DFT results

Q: What does HSE12s give for TaNi in P4/nmm?
A: The computed VBM–CBM gap is 0.00 eV.

Q: What does DFT (PBEsol) give for Ga<sub>2</sub>Ru in Fddd (+2.25% (001) biaxial strain, out-of-plane dimension fixed)?
A: The computed VBM–CBM gap is 0.18 eV.
Experimentally, unstrained Ga2Ru (Fddd) has a band gap of 0.42 eV.

Q: What does hybrid DFT (HSE06) give for KO<sub>2</sub>Rb<sub>3</sub> in P-4m2?
A: The computed VBM–CBM gap is 2.67 eV.

Task: estimate the DFT (r2SCAN) result for Al<sub>7</sub>AsP<sub>3</sub>Sb<sub>3</sub> in R3m.
Answer: computed VBM–CBM gap 0.61 eV

Q: What does AM05 give for PTa in I4<sub>1</sub>md ((001) biaxial strain, ε = -1.6%)?
A: The computed VBM–CBM gap is 0.00 eV.
In the lab, unstrained PTa (I41md) shows a band gap of 0 eV (metallic, no gap).

Q: What does r2SCAN0 give for chalcopyrite CuGaSe<sub>2</sub> (pressurized to 2 GPa)?
A: The computed VBM–CBM gap is 2.35 eV.
Experimentally, CuGaSe2 (I-42d) at ambient pressure has a band gap of 1.68 eV (bulk).

Q: What does HISS give for Al<sub>4</sub>IrPt in C2/m?
A: The computed VBM–CBM gap is 0.00 eV.

Q: What does HSE12 give for 4H-ZnS in P63mc (+1% uniaxial strain along [11-20])?
A: The computed VBM–CBM gap is 3.75 eV.
Experiment gives unstrained ZnS (4H, P63mc) a band gap of 3.85 eV.

Q: What does evGW@r2SCAN give for CrInLi<sub>2</sub>O<sub>4</sub> in C2/m?
A: The computed VBM–CBM gap is 4.31 eV.

Q: What does QSGW give for hexagonal BN (applied [11-20]–[0001] shear of +1.2%) (remark: doubtful: the step to a band edge, which was taken from another method's bands, may not hold here)?
A: The computed VBM–CBM gap is 6.85 eV.
When unstrained BN (hexagonal, P63/mmc) is measured, the band gap is 5.9 eV (direct).

Task: estimate the PBEsol+DMFT result for CoInNi<sub>2</sub>Sb in P3m1.
Answer: computed VBM–CBM gap 0.00 eV

Q: What does evGW@r2SCAN give for GaInSTe<sub>2</sub> in Cc (-1.5% (001) biaxial strain, out-of-plane dimension fixed)?
A: The computed VBM–CBM gap is 2.53 eV.